First-principles data

formula; space group; system; functional; remark; result; observed
Cd5Ag; P4/mmm; -; optPBE-vdW; -; volume per atom 22 Å³/atom; -
Cs2SeF2Cl4; I4/mmm, No. 139; +0.75% uniaxial strain along [110]; DFT-HSE06; -; theoretical Eg 3.6 eV; -
SrGe2I6; C2/m, No. 12; -; r2SCAN+rVV10; -; electron band mass 0.47 m0; -
BeGePAs; Cc, No. 9; -; TPSS; doubtful: it includes the strain energy of another functional's geometry; formation enthalpy -0.2 eV/atom; -
Ag2Au2SnPbO4; C2, No. 5; -; DFT-r2SCAN; -; lowest q = 0 optical phonon frequency ν_opt (minus sign if imaginary) 25.62 cm⁻¹; -
ordered In0.25Al0.75As; P3m1, No. 156; -; SevenNet-l3i5 (machine-learned potential); without LO-TO splitting; highest phonon wavenumber at q = 0 (without LO–TO splitting) 333 cm⁻¹; -
InAl3As2SbP; Pm, No. 6; -; DFT-PBEsol; -; volume per atom 25 Å³/atom; -
Pd5Pt; P4/mmm, No. 123; -; MACE-MPA-0 (machine-learned potential); -; B0 161 GPa; -
Ta2Te; P4/nmm, No. 129; -; vdW-DF3-opt2; -; N(E) within ~0.2 eV of EF 0.702 states/eV per atom; -
M'-YTaO4; P2/c; +2% biaxial strain in the (100) plane, other dimensions held; DFT-HSE06; -; theoretical direct band gap 6.049 eV; unstrained YTaO4 (C2/c): band gap = 5.0 eV (transmittance)
CoRh; Amm2; -; DFT-HSE06; -; magnetization M 1.6 μ_B/atom; -
PdAgZn; I4mm, No. 107; -; r2SCAN-L; -; formation enthalpy -0.3 eV/atom; -
Ba2TiPtO6; Fm-3m, No. 225; -; DFT-PBEsol; -; formation enthalpy -2.5 eV/atom; -
Ba2ScO3F; P4/nmm; -1.6% uniaxial strain along [001]; DFT-PBEsol; without LO-TO splitting; highest phonon wavenumber at q = 0 (without LO–TO splitting) 600 cm⁻¹; -
Cs2GeCl5I; I4mm, No. 107; -0.75% biaxial strain in the (110) plane; HISS; -; theoretical direct band gap 2.535 eV; -
GaAl3Sb3As; Pmm2, No. 25; +1.5% biaxial strain in the (100) plane, other dimensions held; DFT-r2SCAN; without LO-TO splitting; highest phonon wavenumber at q = 0 (without LO–TO splitting) 336 cm⁻¹; -
Be3ZnSeTe3; R3m; -; DFT-r2SCAN; -; static relative permittivity 9; -
SrCaAgAs; F-43m, No. 216; -; GW (G0W0@r2SCAN); -; theoretical direct band gap 0.289 eV; -
Mg3HgS2SeTe; Cm, No. 8; -; HISS; doubtful; hole effective mass (harmonic mean over directions) 0.636 m0; -
trigonal Se; -; -1.5% biaxial strain in the (10-10) plane; rVV10; -; volume per atom 27 Å³/atom; unstrained Se (P3221): volume = 27.10 Å³/atom (diffraction)
Mg6Tl2N; Fm-3m, No. 225; -; AM05; -; N(E) within ~0.4 eV of EF 0.389 states/eV per atom; -
antiperovskite Sr3SnO; Pm-3m; +0.8% uniaxial strain along [001]; HSE12; -; "theoretical direct band gap 0.350 eV; strain energy 0.509 meV/atom; tension-positive uniaxial stress 0.779 GPa"; -
MoAgNi2; I-4m2, No. 119; -; MACE-MPA-0 (machine-learned potential); -; "Voigt–Reuss–Hill shear modulus 46.72 GPa; aggregate Young's modulus Y (VRH) 129.0 GPa; elastic tensor component C11 199.9 GPa; elastic tensor component C12 181.1 GPa; elastic tensor component C13 149.1 GPa; elastic tensor component C33 266.4 GPa"; -
VNb; Fd-3m, No. 227; -; AM05; -; theoretical Eg 0.0 eV; -